MACE-MPA-0 (machine-learned potential) gives monoclinic Sr2HfRuO6 (C2/m, No. 12) (under biaxial strain of +0.5% in the (100) plane) a strain energy per atom of 0.643 meV per atom and an average in-plane normal stress (+ tensile, − compressive) of 1.548 GPa.
DFT (r2SCAN) gives monoclinic Co3Pd4Ni3 (Cm, No. 8) a calculated E_gap of 0.00 eV.
GFN1-xTB (tight binding) gives rhombohedral Sn5Si3 (R3m, No. 160) (remark: without LO-TO splitting) a highest optical phonon frequency at Γ of 354 cm⁻¹.
DFT-PBE gives trigonal Mn17Ag3Sn3Sb3 (P31m, No. 157) a total magnetic moment per atom of 1.84 μB/atom.
DFT-PBE gives orthorhombic TbNi4Si (Cmmm, No. 65) (under biaxial strain of -1% in the (001) plane) an atomic volume of 13.5 Å³ per atom.
DFT-PBEsol gives tetragonal ZrNbO4 (P4/mmm, No. 123) ([110]–[001] shear strain: +2.25%) a N(E) within ~0.2 eV of EF of 0.718 states/eV per atom, a strain energy per atom of 1.039 meV per atom and a σ_shear of 1.423 GPa.
DFT (LDA) gives stannite Cu2HgSiTe4 (I-42m, No. 121) a frequency of the lowest Γ-point optical mode (negative values denote imaginary frequencies) of 33.08 cm⁻¹.
vdW-DF-cx predicts that In5AlN6 (P31m) (remark: doubtful: the gap is so narrow that the bands may be inverted) has a hole effective mass (harmonic mean over directions) of 0.120 m₀.
MACE-MPA-0 (machine-learned potential) gives orthorhombic tungsten tetraboride (Immm, No. 71) (under biaxial strain of +1.5% in the (001) plane) a strain energy per atom of 4.850 meV per atom and an average in-plane normal stress (+ tensile, − compressive) of 5.985 GPa.
LAK gives orthorhombic Pb2Si (Imm2, No. 44) (at 4 GPa) an atomic volume of 32.7 Å³ per atom.
r²SCAN+rVV10 gives monoclinic Sn4SSeTe2 (Pm, No. 6) a theoretical density of 6.009 g cm⁻³, a mean nearest-neighbour (NN) spacing of 2.822 Å, a unit-cell parameter a of 6.289 Å, a lattice parameter b of 4.309 Å, a c of 8.691 Å and a β (conventional cell) of 99.28 °.
PBE+D3(BJ) gives tetragonal KNa2AuO2 (I4mm, No. 107) an atomic volume of 18.3 Å³ per atom. Experiment gives KNa2AuO2 (Pnnm) a volume of 18.71 Å³/atom (diffraction).
PBE+U gives orthorhombic Rb2MnC2O6 (Fdd2, No. 43) a total magnetic moment per atom of 0.00 μB/atom.
DFT-PBEsol gives orthorhombic NbTi3O8 (Cmmm, No. 65) an atomic volume of 10.7 Å³ per atom.
rev-vdW-DF2 predicts that trigonal Re2SeTe3 (P3m1, No. 156) has a total magnetic moment per atom of 0.09 μB/atom.
DFT-PBE predicts that tetragonal Mo3Fe3Al2C2 (P-4m2, No. 115) (at 4 GPa) has a N(E) within ~0.2 eV of EF of 0.803 states/eV per atom, a spin polarisation near the Fermi level of -19.17 % and a max. atomic spin moment ms of 1.656 Bohr magnetons.
DFT-PBE predicts that rhombohedral In3AlO6 (R3, No. 146) has an isotropic shear modulus μ (Hill approximation) of 72.31 GPa, an E_Hill of 189.0 GPa, a C11 of 295.8 GPa, a C12 of 140.3 GPa and a C13 of 97.91 GPa.
DFT-PBEsol predicts that B2AsSb (P-4m2) has a hole effective mass (harmonic mean over directions) of 0.220 m₀.
DFT-PBEsol gives Y2Pt2BiSb (R3m) a theoretical density of 10.43 g cm⁻³, a mean nearest-neighbour (NN) spacing of 2.821 Å, a unit-cell parameter a of 4.658 Å, a c of 22.84 Å and an average distance from the Pt site to its 8 nearest neighbors of 2.853 Å.
MACE-MPA-0 (machine-learned potential) gives rhombohedral Mn2Fe4CdPb (R-3m, No. 166) an atomic volume of 14.5 Å³ per atom.
DFT-PBE gives rhombohedral Zr3NbC4 (R-3m, No. 166) (+2.4% uniaxial deformation along [1-100], cell otherwise fixed) a N(E) within ~0.2 eV of EF of 0.275 states/eV per atom, a strain energy per atom of 9.876 meV per atom and a σ_uniaxial (tensile > 0) of 10.48 GPa.
AM05 gives cubic Hf4CN3 (Pm-3m, No. 221) (lattice fixed to that of Nb4CN3) a N(E) within ~0.2 eV of EF of 0.251 states/eV per atom.
PBE+D3 gives trigonal Cd2SeTe (P3m1, No. 156) (under biaxial strain of -1.6% in the (0001) plane) an atomic volume of 31.5 Å³ per atom.
DFT (r2SCAN) predicts that SnSi5C6 (C2) has a minimum first-shell coordination distance d_min of C of 1.881 Å and a distance from carbon to the furthest atom in its first coordination sphere of 2.129 Å.
DFT-PBEsol gives hexagonal CeYCo6B4 (P6/mmm, No. 191) (under biaxial strain of +3% in the (0001) plane) a strain component in the direction normal to (0001) of -2.896 %.
DFT-PBEsol gives rhombohedral Ba2HgIn2O6 (R-3m, No. 166) an atomic volume of 18.9 Å³ per atom.
DFT (r2SCAN) gives orthorhombic WTiO4 (Cmmm, No. 65) ([100]–[010] shear strain: +2.25%) a calculated E_gap of 0.00 eV.
DFT-PBEsol predicts that hexagonal Pt4GeSi (P-6m2, No. 187) (at 2.5 GPa) has a unit-cell parameter a of 4.141 Å, a c of 5.970 Å, a theoretical density of 16.50 g cm⁻³, a mean nearest-neighbour (NN) spacing of 2.528 Å and an average Pt-site bond length (first coordination sphere) of 2.794 Å.
DFT (r2SCAN) predicts that tetragonal Mo2CuNiAl8 (P4/mmm, No. 123) (under biaxial strain of -1.2% in the (100) plane) has a N(E) within ~0.4 eV of EF of 0.184 states/eV per atom, a strain energy per atom of 3.401 meV per atom and an average in-plane normal stress (+ tensile, − compressive) of -2.670 GPa.
optB88-vdW+U gives orthorhombic HfTi2SiO8 (Pmmm, No. 47) (lattice fixed to that of HfTi2GeO8) a calculated minimum direct band gap of 1.651 eV.
PBE+SOC predicts that rock-salt HfN (Fm-3m) has a formation enthalpy of -1.94 eV per atom. Experiment gives it a formation enthalpy of -369.3 kJ/mol (298 K).
SevenNet-l3i5 (machine-learned potential) predicts that rhombohedral ScIn2AlO6 (R3, No. 146) has a C44 of 70.38 GPa, a Poisson's ratio (Hill) of 0.310, a speed of sound (longitudinal, polycrystalline) of 6.875 km/s, a vt (polycrystal) of 3.609 km/s and a Debye characteristic temperature from elastic data of 529.6 K.